DFT results

formula	space group	case	theory	remark	result	expt.
C₁₄H₁₄N₄O₄	P1̄, no. 2	ε_biax = +1.5% in the (100) plane	rVV10	-	V/N 9.3 Å3/atom	unstrained C14H14N4O4 (P-1): volume = 9.93 Å³/atom (298 K, diffraction)
MoAsP	Pca21	-1% biaxial strain in the (001) plane	r2SCAN	-	V/N 15.7 Å3/atom	-
LaNiRuSn2	P4/nmm	-	LDA	-	electronic density of states near the Fermi level (within about 0.2 eV) 0.587 states/eV per atom	-
HfZrNi2Au	Cmmm	+2% biaxial strain in the (001) plane, other dimensions held	LDA	doubtful	electronic density of states near the Fermi level (within about 0.2 eV) 0.638 states/eV per atom	-
Rb₃SbSeTe₃	R3m, no. 160	-	PBEsol	doubtful	ε∞ (isotropic average) 5.858; mean long-wavelength refractive index 2.420	-
RbBrCl₂	R3̄m, no. 166	ε_biax = +1% in the (0001) plane	GW (G₀W₀@PBE)	-	calculated band-gap energy 5.06 eV	-
TiMnPtTl	F4̄3m, no. 216	-	HSE06	doubtful	net magnetic moment μ 0.81 μB/atom	-
Pd8Ag	I4/mmm	+3.6% biaxial strain in the (001) plane, other dimensions held	r2SCAN	-	average nearest-neighbour interatomic distance 2.822 Å; minimum first-shell distance around Pd 2.812 Å; maximum first-shell Pd–neighbour separation r_max 2.900 Å	-
CsK5Sb2	P3m1	-	PBEsol	doubtful	hole effective mass (harmonic mean over directions) 1.606 m0	-
IrPd₂NiSi₄	Pm, no. 6	-	MACE-MPA-0 (machine-learned potential)	-	lowest ω_opt(Γ) (< 0 if imaginary) 87.05 1/cm	-
Mg₄Pd₃Cu	Pmmm, no. 47	-	LDA	doubtful: it includes the strain energy of another functional's geometry	relative energy E_rel (reference: I4/mmm ordering) 0.366 meV per atom	-
YScGe	I4/mmm	on the lattice of YNbGe	PBEsol	-	electronic density of states near the Fermi level (within about 0.2 eV) 1.362 states/eV per atom	-